Computed values

MoCeBa2O6 in I4/m, no. 87
functional: r2SCAN+U
Ba 5p orbital occupancy per atom: 5.9
occupied Ba 5p band centre relative to the VBM: -12.19 eV
Ce 5d orbital occupancy per atom: 1.5
occupied Ce 5d band centre relative to the VBM: -3.84 eV
Ce 4f orbital occupancy per atom: 0.9
occupied Ce 4f band centre relative to the VBM: -2.47 eV

FeSrF5 in Cm, no. 8
functional: DFT-HSE06
calculated direct band gap: 5.11 eV

Al6Ni4La in P-6m2, no. 187
functional: DFT-r2SCAN
R(450 nm): 47 %
R(550 nm): 53 %
R(633 nm): 58 %
R(650 nm): 58 %

RhLa2Te in P21/m, no. 11
functional: r2SCAN+rVV10
R(450 nm): 41 %
R(550 nm): 37 %
R(633 nm): 38 %
R(650 nm): 38 %

Ba6Te2Se3S in C2/m
functional: DFT-r2SCAN
r2SCAN band gap without spin-orbit coupling: 2.06 eV

BS (boron monosulfide) in R3m, no. 160
functional: r2SCAN+rVV10
electron DOS mass m_de: 4.2 m_0
conduction band effective density of states N_c at room temperature: 2.1e+20 cm^-3
energy separation to the next conduction band: 0.68 eV
hole mass: 0.64 m_0
effective hole mass for density of states calculations: 1.2 m_0
VB effective density of states at room temperature: 3.2e+19 cm^-3
observed: hole mass = 0.93 m_e (in the basal plane, 295 K, micro-ARPES)

AcNaI4 in C2/m, no. 12
functional: r2SCAN+rVV10
mean Bader charge on sodium atoms: 0.87 e
mean Bader charge on actinium atoms: 2.04 e
mean Bader charge on iodine atoms: -0.73 e

Hf2ScBa3O9 in P-3m1, no. 164
functional: DFT-r2SCAN
remark: metallic, and in good metals electrons carry most of the heat
Pugh ratio (K/G): 1.70
P-wave velocity V_P: 6.12 km/s
shear-wave speed c_s: 3.51 km/s
mean sound speed: 3.90 km/s
Debye temp.: 475 K
κ_min: 1.2 W/mK

K2Ge3Cl8 in C2/m, no. 12
functional: r2SCAN+rVV10
formation energy per atom: -1.33 eV atom⁻¹

LaY7O12 in C2/c
functional: DFT-r2SCAN
c-axis hole effective mass: 2.9 m_0
effective mass of holes in the b direction: 5.3 m_0
hole effective mass perpendicular to the bc plane: 6.1 m_0

Sb2TeSe2 in R-3m, no. 166
functional: r2SCAN+rVV10 shifted to the HSE06 gap
ordinary refractive index at 589 nm: 5.46
n (E ∥ c, λ = 589 nm): 7.05

C30H20Cu4N2O16 in P-1, no. 2
functional: r2SCAN+rVV10
net magnetization: 0.00 μB per atom

AgRh4Hf3 in R-3m, no. 166
functional: DFT-r2SCAN
remark: elastically unstable
volumetric mass density: 13.2 g/cm³

CsLiLaCl5 in C2/c
functional: r2SCAN+SOC
valence-band spin splitting: 0.00 meV
valence-band spin-splitting constant: 0.00 eV Å
spin-orbit-induced spin splitting in the conduction band: 0.00 meV
k-linear conduction-band spin-splitting coefficient: 0.00 eV Å

TiNb2Zn in P4mm
functional: DFT-r2SCAN
Ti 3d partial density of states at the Fermi level per eV per Ti atom: 0.98
Nb 4d partial density of states at the Fermi level per eV per Nb atom: 0.82
Zn 3d partial density of states at the Fermi level per eV per Zn atom: 0.016

YSeO3Cl in Pnma, no. 62
functional: DFT-r2SCAN
mean Bader charge on yttrium atoms: 2.30 e
mean Bader charge on selenium atoms: 2.14 e
mean Bader charge on chlorine atoms: -0.78 e
mean Bader charge on oxygen atoms: -1.22 e

La3NiAl3Si2 in P-62m
functional: DFT-r2SCAN
Ni quadrupolar coupling constant C_Q (absolute value): 12.7 MHz
highest NQR transition frequency for Ni: 6.36 MHz
principal component of the electric field gradient at the aluminum site: -1.52 ×10²¹ V/m²
Al-site field-gradient asymmetry parameter: 0.48
Al quadrupolar coupling constant C_Q (absolute value): 5.39 MHz
highest NQR transition frequency for Al: 1.55 MHz

LaRh3Sn2 in P6mm
functional: DFT-r2SCAN
compression modulus: 129 GPa

Al3Mn2 in I4/mmm, no. 139
functional: DFT-r2SCAN
principal component of the electric field gradient at the manganese site: 4.73 ×10²¹ V/m²
Mn-site field-gradient asymmetry parameter: 0.00
Mn quadrupolar coupling constant C_Q (absolute value): 37.7 MHz
highest NQR transition frequency for Mn: 11.3 MHz

IrMn5Ti6 in Immm, no. 71
functional: DFT-r2SCAN
net magnetization: 0.28 μB per atom

MgCaSr6 in I4/mmm, no. 139
functional: DFT-r2SCAN
intraband plasma frequency: 2.64 eV
root-mean-square Fermi velocity: 3.83 ×10⁵ m/s
electrical resistivity times electron MFP: 30.0 ×10⁻¹⁶ Ω m²
ħω_p,min: 2.56 eV
Drude plasma energy (maximum over directions): 2.79 eV
ρ × λ (best axis): 27.2 ×10⁻¹⁶ Ω m²

ordered Mg0.8Zn0.2O in C2/m, no. 12
functional: r2SCAN+SOC
valence-band spin splitting: 0.00 meV
valence-band spin-splitting constant: 0.00 eV Å
spin-orbit-induced spin splitting in the conduction band: 0.00 meV
k-linear conduction-band spin-splitting coefficient: 0.00 eV Å

Sn4IrMg in I4/mcm, no. 140
functional: DFT-r2SCAN
worst-axis ρ_0λ: 30.3 ×10⁻¹⁶ Ω m²

PdFr2As2 in Cmcm, no. 63
functional: r2SCAN+rVV10 shifted to the HSE06 gap
calculated optical absorption onset relative to E_g: 0.62 eV
photon energy at which the direct absorption coefficient reaches 10 μm⁻¹: 2.11 eV
direct optical absorption coefficient α at λ = 589 nm: 9.6 per μm
ideal solar cell efficiency for a 0.5 μm thick absorber with direct absorption only: 14.9 %

PdZrSc in P4mm, no. 99
functional: DFT-r2SCAN
R(450 nm): 47 %
R(550 nm): 59 %
R(633 nm): 61 %
R(650 nm): 62 %

HgBaS2 in Pmc21, no. 26
functional: DFT-HSE06
calculated energy band gap: 1.97 eV

CaZrP2O8 in C2/m, no. 12
functional: DFT-r2SCAN
distance between the nearest phosphorus and oxygen atoms: 1.50 Å
distance between the nearest zirconium and oxygen atoms: 2.03 Å
distance between the nearest calcium and oxygen atoms: 2.33 Å

SnCuPtNi in Pmmm, no. 47
functional: DFT-r2SCAN
interband ε_2 at 0.5 eV: 31
interband ε_2 at 0.75 eV: 20
interband ε_2 at 1 eV: 18
interband ε_2 at 1.25 eV: 22
interband ε_2 at 1.5 eV: 22
interband ε_2 at 2 eV: 21

Zn2AuPd6 in P42/mnm, no. 136
functional: DFT-r2SCAN
formation energy per atom: -0.32 eV atom⁻¹

Bi4PtIr in P2/m, no. 10
functional: r2SCAN+rVV10
compression modulus: 63 GPa

Mo2W2V in C2/m, no. 12
functional: DFT-r2SCAN
intraband plasma frequency: 6.84 eV
root-mean-square Fermi velocity: 7.99 ×10⁵ m/s
electrical resistivity times electron MFP: 8.79 ×10⁻¹⁶ Ω m²
ħω_p,min: 6.47 eV
Drude plasma energy (maximum over directions): 7.33 eV
ρ × λ (best axis): 7.79 ×10⁻¹⁶ Ω m²

Fe2MnCr in F-43m, no. 216
functional: DFT-r2SCAN
logarithmic volume derivative of the magnetic moment: 1.02
bulk modulus −V(∂P/∂V): 118 GPa